Computed values

formula, space group, case, functional, result, measured
Na2ThAu2Se4, C2/m, -, DFT-r2SCAN, mean distance from the Na site to its 11 nearest neighbours 3.380 Å, -
Ta2Si, I4/mcm, -, DFT-PBEsol, bulk modulus 229 GPa, -
Sr2Fe2OS2Br2, I4/mmm, -, TM, net moment 0.86 μB per atom, -
Ag2CrO2, P-3m1, -, PBEsol+DMFT, largest lasting moment of a d shell in the paramagnet 2.884 μB; largest instantaneous moment of a d shell 3.046 μB, -
tetragonal SrC2, I4/mmm, -1.2% biaxial strain in the (110) plane, DFT-HSE06, volume 18.8 Å³ per atom, unstrained SrC2 (I4/mmm): volume = 19.09 Å³/atom (diffraction)
Hf2ZrTaN4, P3m1, -, mBEEF, volume 11.2 Å³ per atom, -
TiRuCu2, P4/mmm, -, MACE-MPA-0 (machine-learned potential), energy of formation -0.21 eV per atom, -
Hf3Rh6Zn2Ga, Immm, pressure: 5 GPa, DFT-PBEsol, density of states within about 0.4 eV of the Fermi level 0.441 states/eV per atom, -
Tl3Ga3SeS2Te3, P1, pressure: 1 GPa, r2SCAN+D3(BJ), volume 27.1 Å³ per atom, -
RhSn, P63/mmc, -, BEEF-vdW, density of states within about 0.2 eV of the Fermi level 0.384 states/eV per atom, -
Cd5ZnSe6, P3m1, -, DFT-PBEsol, volume 27.1 Å³ per atom, -
YInF6, Fm-3m, -, revTPSS, volume 19.4 Å³ per atom, -
Na2CdZn3AlGaO8, P1, -, DFT-HSE06, computed band gap 3.50 eV, -
Ga3AlBAs5, R3m, -, DFT-r2SCAN, energy of formation -0.29 eV per atom, -
CaZnVO4, Imma, -, DFT-HSE06, net moment 0.14 μB per atom, -
Ti2Rh, I4/mmm, -1.2% biaxial strain in the (001) plane, SG4, volume 14.7 Å³ per atom, -